DFT results

- AuZr2 (I4/mmm): SevenNet-0 (machine-learned potential) V/N 21 Å3/atom; vs observed: volume = 20.52 Å³/atom (diffraction)
- CaHfNi2C2 (P-4m2), -3% biaxial strain in the (001) plane: GGA-PBE V/N 14 Å3/atom
- Ti₅Hf₃Si₈ (Pmm2, orthorhombic), at 10 GPa: LDA V/N 14 Å3/atom
- tungstenite (WS₂) (P6₃/mmc, hexagonal): r²SCAN+rVV10 V/N 18 Å3/atom; vs observed: volume = 17.68 Å³/atom (diffraction)
- Ge₂ZrTiO₆ (I4mm, tetragonal), at 5 GPa: GGA-PBEsol V/N 12 Å3/atom
- CrHfEuKO₆ (F4̄3m, cubic): GGA-PBEsol V/N 12 Å3/atom
- Na2ZnBr4 (Pnma): GGA-PBEsol V/N 29 Å3/atom; vs observed: volume = 29.81 Å³/atom (diffraction)
- Ga₃Zn₅ (R3̄m, rhombohedral): PET-OMAD-S (machine-learned potential) V/N 16 Å3/atom